Computed values

Calculations on AgAuGa2S4 (#55) with r2SCANh (remark: without LO-TO splitting) yield a top zone-centre optical mode of 400 cm^-1. Calculations on LuZn3Hf3F21 (#36) with PBE0 (remark: without LO-TO splitting) yield a top zone-centre optical mode of 661 cm^-1. Calculations on pseudobrookite MgTi2O5 with r²SCAN (remark: without LO-TO splitting) yield a top zone-centre optical mode of 790 cm^-1. When it is measured, the highest zone-centre phonon is 784 cm⁻¹ (at room temperature, by Raman spectroscopy, on a powder). Calculations on GaV3O9 (C2/c) with r²SCAN (remark: without LO-TO splitting) yield a top zone-centre optical mode of 1043 cm^-1. With r2SCAN+U, we obtain for CaBiFeTiO6 (#146) (remark: without LO-TO splitting) a top zone-centre optical mode of 739 cm^-1. Calculations on MgCd7Te8 (#216) with r2SCAN+rVV10 (remark: without LO-TO splitting) yield a top zone-centre optical mode of 251 cm^-1. Calculations on GeSi2O6 (#5) with r²SCAN (remark: without LO-TO splitting) yield a top zone-centre optical mode of 1120 cm^-1. Calculations on rock-salt GaN (#225) with r2SCANh (remark: without LO-TO splitting) yield a top zone-centre optical mode of 262 cm^-1. Experimentally, GaN (F-43m) has a highest zone-centre phonon of 552 cm⁻¹. Calculations on Na2BiTi2TaO3F12 (Cc) with r2SCANh (remark: without LO-TO splitting) yield a top zone-centre optical mode of 955 cm^-1. Calculations on KNa2AlF6 (#146) with r²SCAN (remark: without LO-TO splitting) yield a top zone-centre optical mode of 588 cm^-1. Calculations on Lu2Ge3O9 (#198) with r2SCANh (remark: without LO-TO splitting) yield a top zone-centre optical mode of 874 cm^-1. Calculations on MnSiN2 (#33) with r²SCAN (remark: without LO-TO splitting) yield a top zone-centre optical mode of 945 cm^-1. Calculations on pyrochlore Y2Zr2O7 with r²SCAN (remark: without LO-TO splitting) yield a top zone-centre optical mode of 778 cm^-1. With HSE06, we obtain for BaAuTiTaO6 (#216) (remark: without LO-TO splitting) a top zone-centre optical mode of 864 cm^-1. With r²SCAN, we obtain for La4ScGaAl2O12 (#148) (remark: without LO-TO splitting) a top zone-centre optical mode of 757 cm^-1. Calculations on Sr8Be2GeSi5B4O28 (#81) with r²SCAN (remark: without LO-TO splitting) yield a top zone-centre optical mode of 1285 cm^-1.